Simulation summary

Crystal; Symmetry; Theory; Bulk modulus [GPa]; experiment
PtHfSe4; P2/m, monoclinic; vdW-DF2; 34; -
rock-salt NbC; Fm-3m; PET-OMAD-S (machine-learned potential); 265; bulk modulus = 311 GPa (NaCl type)
MgCdSSe; Pmm2, orthorhombic; PBEsol; 54; -
Bi2LiRbO6; R3, rhombohedral; MACE-MPA-0 (machine-learned potential); 58; -
CdHgPtGd; F-43m, cubic; PBE; 83; -
rock-salt GeC; -; PBE; 163; -
Mg2SSe; P3m1, trigonal; PBEsol; 53; -
HgF2; Fm-3m; LDA; 119; bulk modulus = 94.4 GPa (powder, high-pressure X-ray diffraction)
Sr3PBi; Pm-3m; r2SCAN+SOC; 32; -
Pb3SrBa2O9; Pm, monoclinic; MACE-MPA-0 (machine-learned potential); 91; -
MgTaO3; Pm-3m; PBEsol; 208; -
Ni4SiV3; Pm, monoclinic; PET-OMat-S (machine-learned potential); 191; -
VTiC; R3m, rhombohedral; MACE-MPA-0 (machine-learned potential); 173; -
WSnS3Se; P3m1; PBE+D3(BJ); 48; -
Zn3SSeTe; P3m1; SevenNet-0 (machine-learned potential); 56; -
AlGaLi2O4; Pc, monoclinic; MACE-MPA-0+D3(BJ) (machine-learned potential); 96; -